Computed values

FeCr4CuS8 [F-43m] by GGA-PBEsol → formation enthalpy -0.66 eV per atom
Zr5AlSiC3 [R3m] by SevenNet-l3i5 (machine-learned potential) → formation enthalpy -0.78 eV per atom
MgCdTe2 [P-4m2] by r²SCAN+D3(BJ) → formation enthalpy -0.78 eV per atom
Hg4Pt [Im-3m] by GGA-PBEsol → formation enthalpy -0.14 eV per atom; vs experimental value: formation enthalpy = -82 kJ/mol (quoted)
Fe3CoB2 [Fmm2] by GGA-PBEsol → formation enthalpy -0.37 eV per atom
ordered Si0.25Sn0.25Ge0.5O2 [P2/m] by GGA-PBEsol → formation enthalpy -1.97 eV per atom
HfMoN2 [P3m1] by DFT-LDA (remark: doubtful: it includes the strain energy of another functional's geometry) → formation enthalpy -1.26 eV per atom
ordered PbZr0.5Ti0.5O3 [Pmm2] by GGA-PBEsol → formation enthalpy -2.48 eV per atom
Mg6S5Te [P3m1] by revPBE → formation enthalpy -1.31 eV per atom
GeSi2O6 [C222] by GGA-PBE → formation enthalpy -2.37 eV per atom
SiGe5N8 [I-4] by PET-MAD-S 1.6 (machine-learned potential) → formation enthalpy -0.31 eV per atom
CsCl-type NiSi by GGA-PBE → formation enthalpy -0.28 eV per atom; vs experimental value: NiSi (Pnma): formation enthalpy = -20.5 kcal/mol (298 K)